Q: What does PET-MAD-S 1.6 (machine-learned potential) give for Y2SrF8 (C2/m, monoclinic)?
A: The Hill shear modulus is 32.66 GPa, the polycrystalline Young's modulus (Hill) is 87.39 GPa, the VRH Poisson's ratio is 0.338, the longitudinal sound speed in the polycrystalline material is 5.290 km s⁻¹, the S-wave velocity of the polycrystalline material is 2.617 km s⁻¹ and the elastic Debye temperature θ_D is 369.9 K.

Q: What does HISS give for In2Ni6C(1 1 1) surface (Fm-3m, cubic) (13.0 Å thick layer)?
A: The average DOS within approximately ±0.2 eV of the Fermi level is 0.387 states/eV per atom.

Q: What does HSE give for AlNi2Nd2 (Immm, orthorhombic)?
A: The average DOS within approximately ±0.2 eV of the Fermi level is 0.558 states/eV per atom, the spin polarization around the Fermi energy is 9.11 % and the max. atomic spin moment m_s is 3.072 Bohr magnetons.

Task: estimate the r²SCAN result for LuAu3 (Pmmn).
Answer: atomic volume 19.0 Å³/atom

Task: estimate the r²SCAN result for AlCrF6(11-20) surface (R-3, rhombohedral) (12.4 Å thick layer).
Answer: VBM depth below vacuum 8.42 eV

Q: What does mBEEF give for NbTa2Se6H3 (Cm, monoclinic) (remark: doubtful: it includes the strain energy of another functional's geometry)?
A: The enthalpy of mixing ΔH_mix from the R3m end members TaSe2H and NbSe2H is -0.707 meV atom⁻¹.

Q: What does v2-sregTM give for ErSF(1 0 0) surface (P4/nmm, tetragonal) (3.7 Å thick layer) (remark: not the ground state)?
A: The magnetic moment per atom is 1.00 Bohr magnetons per atom.

Task: estimate the r²SCAN result for AlZnCa(1 0 0) surface (Imm2, orthorhombic) (9.0 Å thick layer).
Answer: work function 3.70 eV

Task: estimate the r²SCAN+SOC result for Nb substituting for Ta in YTaGe (I4/mmm) (1 in 10).
Answer: average DOS within approximately ±0.4 eV of the Fermi level 0.813 states/eV per atom

Q: What does GGA-PBEsol give for a neutral As interstitial in Sr5Si2As (I4/mcm) (32-atom cell, from the pure elements) (remark: doubtful: it relaxed to a cell whose proportions differ from the given one's by over 8%)?
A: The E_f is -0.61 eV.

Q: What does GGA-PBEsol give for Pd2Ta(0 1 0) surface (Immm, orthorhombic) (3.8 Å thick layer)?
A: The average DOS within approximately ±0.2 eV of the Fermi level is 1.075 states/eV per atom.

Task: estimate the WC result for NbHf3CN2 (Imm2, orthorhombic).
Answer: average DOS within approximately ±0.2 eV of the Fermi level 0.438 states/eV per atom

Task: estimate the r²SCAN+SOC result for Sb substituting for Sn in Ti2ZnSn (P4/mmm) (1 in 8).
Answer: substitution energy E_sub -0.14 eV

Task: estimate the GGA-PBEsol result for epsilon-Mn4N (remark: doubtful).
Answer: atomic volume 10.0 Å³/atom
Experiment gives it a volume of 11.57 Å³/atom (diffraction).

Q: What does r²SCAN give for Sc2Y3 (R-3m, rhombohedral)?
A: The a-axis lattice constant is 3.496 angstrom and the c is 42.17 angstrom.

Task: estimate the r²SCAN result for AgAsS (Pnma, orthorhombic).
Answer: a-axis lattice constant 12.03 angstrom, cell parameter along the b axis 3.873 angstrom, c 6.040 angstrom, ρ 5.073 g cm⁻³, average nearest-neighbor distance 2.326 angstrom and shortest nearest-neighbor distance 2.222 angstrom